Calculated properties

Ag₄HgGe₂S₇ (Cc) by hybrid DFT (HSE06) → computed least direct gap 1.73 eV
hexagonal antiperovskite NaBa₃N by DFT (r2SCAN) → density 3.39 g/cm³, energy above competing phases -23 meV/atom, cohesive energy 2.79 eV/atom, states at Fermi level 0.60 per eV per atom
Ag₂Pd₁₄Te₉ (I4/m) by Boltzmann equation in r2SCAN → share of the lattice thermal conductivity that is tunnelling between modes at 300 K by the Boltzmann equation in r2SCAN 33.36 %, mean width of the phonons, as a share of their frequency, at 300 K by the Boltzmann equation in r2SCAN 4.34 %
BaMo2(PO4)3 (Cc) by r2SCAN+U → density 4.00 g/cm³
monoclinic ZnWO₄ by r2SCAN+U → volume 11 Å³ per atom [experiment: volume 11.03 Å³/atom (diffraction)]
CaMgPd (Pnma) by DFT (r2SCAN) → net magnetic moment 0.0 μB per atom
Nb₅Al₂C₃ (011̄8) surface (R3̄m) by r2SCAN+rVV10 → work function 3.7 eV
Zr₆CN₂ (P4₂/mnm) by DFT (r2SCAN) → width of the hyperbolic range of photon energy 0.00 eV, chroma C* 5, lightness L* 71, redness a* 1, yellowness b* 5, least plasma energy over polarisations 2.86 eV
ZnInON (Pca2₁) by Boltzmann equation in the hybrid HSE06 → share of the lattice thermal conductivity that is tunnelling between modes at 300 K by the Boltzmann equation in HSE06 1.00 %, ratio of the best direction's lattice thermal conductivity to the worst's at 300 K by the Boltzmann equation in HSE06 1.19, lattice thermal conductivity in its worst direction at 300 K by the Boltzmann equation in HSE06 25.03 W/(m K), mean width of the phonons, as a share of their frequency, at 300 K by the Boltzmann equation in HSE06 0.89 %, mean lattice thermal conductivity at 300 K by the Boltzmann equation in HSE06 27.32 W/(m K), mean lattice thermal conductivity in HSE06 at 300 K in grains of 20 nm 5.86 W/(m K)
Sc₄As₃S (Cmmm) by DFT (r2SCAN) → volume 20 Å³ per atom
Ba₃Hf₂O₇ (I4/mmm) by r2SCAN+rVV10 → lattice thermal conductivity along a at 300 K by the Boltzmann equation in r2SCAN 5.21 W/(m K), lattice thermal conductivity along b at 300 K by the Boltzmann equation in r2SCAN 5.21 W/(m K), lattice thermal conductivity along c at 300 K by the Boltzmann equation in r2SCAN 2.75 W/(m K), free path beyond which half of the heat is carried at 300 K by the Boltzmann equation in r2SCAN 16.8 nm, mean lattice thermal conductivity with one isotope of each element at 300 K by the Boltzmann equation in r2SCAN 4.40 W/(m K), share of the heat-carrying phonons' scattering that is by four-phonon collisions at 300 K by the Boltzmann equation in r2SCAN 15.0 %
AgMg2GaTe4 (I-4) by DD-RSH-CAM with spin-orbit coupling → computed excess of the least direct gap over the band gap by DD-RSH-CAM 0.00 eV